| Compound | Symmetry | System | Functional | Result | observed |
|---|---|---|---|---|---|
| monoclinic AlIn<sub>4</sub>As<sub>2</sub>P<sub>2</sub>Sb | C2, No. 5 | - | PBE+D3(BJ) | conduction-band effective mass 0.03 m0 | - |
| orthorhombic Sn<sub>2</sub>S<sub>3</sub>Te | Ima2, No. 46 | substitutional nitrogen impurity at the sulfur site (site 1 of 2), substitution level 1/12 | MACE-MPA-0 (machine-learned potential) | ΔE<sub>sub</sub> 2.34 eV | - |
| monoclinic Al<sub>2</sub>Ga<sub>2</sub>ScInN<sub>6</sub> | Cm, No. 8 | - | DFT (PBE) | calculated density 4.859 g cm⁻³; nearest-neighbor distance averaged over all atoms 1.956 Å; a-axis lattice constant 12.11 Å; cell length b 3.283 Å; cell parameter along the c axis 7.748 Å; ∠(a, c) of the conventional cell 104.1 deg | - |
| spinel zinc gallium oxide | - | - | HSE06@PBE | calculated width of the largest electronic gap close to E<sub>F</sub> 3.976 eV; calculated HOMO-LUMO energy gap ΔE<sub>HL</sub> 3.976 eV | - |
| Zn3Se2S | Imm2 | - | mBJ | calculated band gap 3.01 eV | - |
| In2Ga3As4Sb | Cm | (010) surface, 8.4 Å film | revTPSS | calculated band gap 0.98 eV | - |
| hexagonal SiC (carborundum) | P-6m2, No. 187 | - | r²SCAN+rVV10 | cell volume per atom 14.0 Å³/atom | SiC (R3m): volume 10.34 Å³/atom (diffraction) |
| monoclinic ZnHgCdS<sub>3</sub> (010) surface | Cm, No. 8 | 8.1 Å thick | PBE+D3 | E<sub>vac</sub> − E<sub>CBM</sub> 4.07 eV | - |